First-principles data

Calculations on BFO₄S (Cc, no. 9) with PBE yield a calculated band gap of 6.14 eV.

With DD-RSH-CAM with spin-orbit coupling, we obtain for KLuP2S6 (Fdd2) a calculated band gap of 5.37 eV.

Calculations on Be₂H₉Nb (P-6, no. 174) with HSE06 yield a calculated band gap of 3.35 eV.

With HSE06, we obtain for K₂P₂Pt (Cmcm, no. 63) a calculated band gap of 1.31 eV.

With r2SCAN, we obtain for Co₄MnTh (Cmmm, no. 65) a calculated band gap of 0.00 eV.

Calculations on BHN₂Si (P2₁, no. 4) with HSE06 yield a calculated band gap of 5.74 eV.

With HSE06, we obtain for ordered CsMg₀.₅Hg₀.₅F₃ (Fm-3m, no. 225) a calculated band gap of 5.15 eV.

With PBE, we obtain for Cs3Pt3In (C2/m) a calculated band gap of 0.00 eV.

With HSE06, we obtain for CdMnS₂ (R3m, no. 160) a calculated band gap of 2.66 eV. Experimentally, Mn0.5Cd0.5S (alloy) has an optical gap of 2.24 eV (powder, direct-gap plot, (αhν)^2, diffuse reflectance Tauc plot).

Calculations on ordered NaBr₁.₅Cl₀.₅ (R-3m, no. 166) with HSE06 yield a calculated band gap of 2.76 eV.

Calculations on AsHSi (R-3, no. 148) (start: r²SCAN) with GW (G0W0 from r2SCAN) yield a calculated band gap of 3.22 eV.

With r2SCAN+rVV10, we obtain for BaCu₆P₂ (P4/mmm, no. 123) a calculated band gap of 0.00 eV.

With r2SCAN+rVV10, we obtain for Bi₂Cs₂MnS₅ (Pnma, no. 62) a calculated band gap of 1.82 eV.

Calculations on Cu₄Se₄Ti (P-43m, no. 215) with DD-r2SCANH with spin-orbit coupling yield a calculated band gap of 2.05 eV. In experiments on it, the smallest direct gap is 1.35 eV (cubic, Cu-disordered, powder, UV-Vis spectrophotometry).

Calculations on Nb₄Ni₃Os₉ (P4/mmm, no. 123) with r2SCAN yield a calculated band gap of 0.00 eV.

With r2SCAN, we obtain for AlMg₂Ni₃O₈ (R3m, no. 160) a calculated band gap of 0.11 eV.

Calculations on AlLa₂LuO₆ (R-3, no. 148) with DD-r2SCANH with spin-orbit coupling yield a calculated band gap of 7.03 eV.

Calculations on PdPtS₂ (P4₂/m, no. 84) with HSEsol yield a calculated band gap of 0.92 eV.

Calculations on RbAu3S2 (P-3m1) with r2SCAN yield a calculated band gap of 2.16 eV.

With r2SCAN, we obtain for NaCaZn2Ge2 (P-3m1) a calculated band gap of 0.00 eV.

Calculations on ClKO₄ (F-43m, no. 216) with PBE yield a calculated band gap of 5.14 eV. Measurements on ClKO4 (Pnma) find a band gap of 6.0 eV (approximate value).

Calculations on Li₃PS₄ (P6₃mc, no. 186) with HSE06 yield a calculated band gap of 3.34 eV.

Calculations on NaFe(SO4)F (C2/c) with r2SCAN yield a calculated band gap of 1.42 eV.

Calculations on CsDyMg2S4 (R-3m) with HSE06 (remark: 4f levels left out) yield a calculated band gap of 2.69 eV.